DFT results

Within HSE06, CuFeCoSn2 (Pmma) is found to have an average DOS within approximately ±0.4 eV of the Fermi level of 0.335 states/eV per atom, a near-EF spin polarization of -18.29 % and a largest on-site spin moment of 3.123 μ_B.
A neutral Ca-on-Ti antisite defect in CaTiO3 (calcium titanate) (R-3, No. 148) (40-atom cell, from the pure elements) was studied in HSE06, where its formation energy equals 7.29 eV.
A two-dimensional crystal of ordered HfSe1.5Te0.5 (Pm, No. 6) (1 layer) was studied in PBEsol, where its average DOS within approximately ±0.2 eV of the Fermi level equals 0.136 states/eV per atom.
Within r2SCAN+D3(BJ), AsP3 (Pm) is found to have a length of lattice vector a of 4.418 Å, a b lattice parameter of 3.428 Å, a cell parameter along the c axis of 5.584 Å, a theoretical density of 3.473 g/cm³, an average nearest-neighbor distance ⟨dNN⟩ of 2.281 Å and a lattice angle β of the conventional cell of 108.4 deg.
Hf substituting for Mo (site 1 of 2) in MoN (P63/mmc) (1 in 36) was studied in r2SCAN+SOC (remark: doubtful), where its energy of substitution equals -2.31 eV.
Within PBEsol, the (0001) face of MoGe2 (molybdenum digermanide) (P6222, No. 180) (9.0 Å film) is found to have an E_surf of 1.64 J m⁻².
Within HSE06, a S-for-Te substitution (site 5 of 7) in Cd4Hg3Te7 (C2, No. 5) (1 in 14) is found to have an energy of substitution of -0.15 eV.
Within r2SCAN, the (001) surface of Ti5Ru6Al (Immm) (6.4 Å film) is found to have an average DOS within approximately ±0.2 eV of the Fermi level of 0.710 states/eV per atom.
BaSr2AlO4F (I4/mcm, No. 140) was studied in DD-r2SCANH, where its calculated largest energy gap near the Fermi level equals 7.785 eV and its calculated energy gap between occupied and unoccupied states equals 7.785 eV.
An Au-for-Ag substitution in MgAg2In (Fm-3m, No. 225) (1 in 16) was studied in PBEsol (remark: doubtful), where its average DOS within approximately ±0.4 eV of the Fermi level equals 0.239 states/eV per atom.
CsRb2Au3As2 (C2/m, No. 12) was studied in HSE06, where its absorption edge at α = 10 μm⁻¹ equals 2.327 eV, its reflectance R at λ = 589 nm equals 32.50 %, its index of refraction n for 589 nm light equals 3.631, its absorption index k at 589 nm equals 0.270, its index of refraction n for 193 nm light equals 1.272 and its absorption index k at 193 nm equals 1.311.
In experiments on Ge2Sb2SeTe4 (alloy, R-3m), the band gap is 0.59 eV (film, FTIR reflectance and ellipsometry). a Ge2Sb2SeTe4(010) slab (Cm, No. 8) (5.9 Å film) was studied in HSE06, where its calculated smallest valence-to-conduction band gap at the same k-point equals 1.440 eV.